## L10 PtHg
a Pourbaix diagram (r2SCAN, with tabulated energies of ions and oxides) results
share of its atoms other than O and H that dissolve or leave as gas at pH 1 and 0.8 V: 0.00 %
volume of the solids with oxygen that it turns into at pH 1 and 0.8 V, over its own: 0.0
driving force to decompose in water at pH 1 and 0.8 V: 0.08 eV per atom